Calculated properties

* As₃Ba₂Cd₂ [C2/m], neutral As vacancy (8-fold site), 42-atom supercell, referenced to the pure elements: DFT-PBEsol E_f 1.6 eV
* Ba2Ta2O7 [Cmcm], neutral Ba vacancy (12-fold site), 44-atom cell: DFT-r2SCAN mean outward NN displacement Δr around the defect 0.044 Å, largest atomic shift in the host crystal 0.109 Å
* ScZr12Al3 [P4/mmm], neutral Zr vacancy (site 4 of 5), 32-atom cell, from the pure elements: OFR2 (remark: doubtful: it includes the strain energy of another functional's geometry) E_f 2.3 eV
* (100) tetragonal perovskite NbO₃Sr surface [I4/mcm], 5.7 Å slab: DFT-PBEsol density of states within about 0.2 eV of the Fermi energy 0.531 states/eV per atom
* Te₄Ti₅ [I4/m], substitutional Hf impurity at the Ti site (7-fold site), 1 in every 15 substituted: TPSS density of states within about 0.4 eV of the Fermi energy 0.883 states/eV per atom
* NiRuY₂ [P4/mmm], substitutional Ca impurity at the Y site, 1 in every 16 substituted: DFT-HSE06 ΔE_sub 1.3 eV
* (010) Au₃InMg₂Y₃ surface [Amm2], 13.0 Å slab: DFT-HSE06 computed band gap Eg 0.0 eV
* CrAl [P4/nmm], (110) surface, 12.6 Å film: DFT-r2SCAN surface formation energy 2.1 J m-2
* AlNb₂V₃ [R3̄m]: MGGAC density of states within about 0.4 eV of the Fermi energy 1.040 states/eV per atom
* BaMoO₄ (barium molybdate) [P2₁/m], (001) face, 14.9 Å slab: DFT (LDA) E_vac − E_CBM 1.9 eV
* In₂PdSc [C2/m], substitutional Sn impurity at the In site (12-fold site), 1 in every 16 substituted: DFT-HSE06 density of states within about 0.4 eV of the Fermi energy 0.451 states/eV per atom
* BBe₂H₃O₅ [P1], neutral O vacancy (site 2 of 5), 33 atoms per supercell: PBE0-1/3 computed widest DOS gap near the Fermi level EF 7.162 eV, computed E_LUMO − E_HOMO 7.162 eV
* ε-indium monoselenide [P6̄m2], substitutional Cu impurity at the Se site (site 1 of 2), 1 in every 16 substituted: r²SCAN+rVV10 (remark: doubtful: the moment doesn't fit the electron count, so bands are partly filled on this k-mesh) computed widest DOS gap near the Fermi level EF 0.534 eV, computed E_LUMO − E_HOMO 0.000 eV [measured: undoped InSe (P-6m2): band gap = 1.31 eV (4 K, near-band-edge photoluminescence peak)]
* LuPdAu3 [Cm]: DFT-HSE06 density of states within about 0.4 eV of the Fermi energy 0.309 states/eV per atom
* SnGeSi2O8 [P-4], neutral Si vacancy, 48-atom cell, from the pure elements: DFT-HSE06 (remark: doubtful: it includes the strain energy of another functional's geometry) E_f 16.2 eV
* In4Ga2Se5S [P3m1], neutral S-on-Se antisite (site 2 of 5), 36-atom cell: rVV10 computed E_LUMO − E_HOMO 0.000 eV
* C₅Cr₂Hf₂Nb [R3m], neutral Nb-on-Hf antisite (site 1 of 2), 40 atoms per supercell: DFT-r2SCAN (remark: doubtful: the cells may differ in a second way, such as a distortion that only some of them made, so their differences needn't come from the stated change) total magnetic moment per cell 14.23 Bohr magnetons
* CoNiCu3Al5 [P4mm], (110) surface, 6.2 Å film: PBEsol+SOC maximum spin magnetic moment on a single atom 0.510 Bohr magnetons, largest orbital moment magnitude on any atom 0.031 Bohr magnetons
* ZnO2 [Pa-3], B substituting for Zn, 1 in 8: SevenNet-l3i5 (machine-learned potential) ΔE_sub -0.2 eV
* CoNbP [P6̄2m]: PET-OMat-S (machine-learned potential) (remark: without LO-TO splitting) top zone-centre optical mode 392 cm^-1
* (100) HfPt₂ surface [I4/mmm], 8.6 Å slab: DFT-HSE06 electron work function 4.1 eV
* (100) Al₃Co₄Ta surface [I4/mmm], 4.1 Å slab: DFT-HSE06 magnetization M 0.7 μB per atom
* Cr₂AlC (chromium aluminum carbide) [R3̄m], substitutional Si impurity at the Al site, 1 in every 7 substituted: HISS (remark: doubtful: the result may owe much to the strain of another method's geometry) density of states within about 0.4 eV of the Fermi energy 0.233 states/eV per atom, spin polarization around the Fermi energy -1.25 %, total magnetic moment per cell 31.24 Bohr magnetons, maximum spin magnetic moment on a single atom 2.404 Bohr magnetons
* AsSn₄Te₇ [P3̄m1], substitutional Br impurity at the Te site (site 4 of 4), 1 in every 21 substituted: optB88-vdW (remark: doubtful: it includes the strain energy of another functional's geometry) ΔE_sub -1.4 eV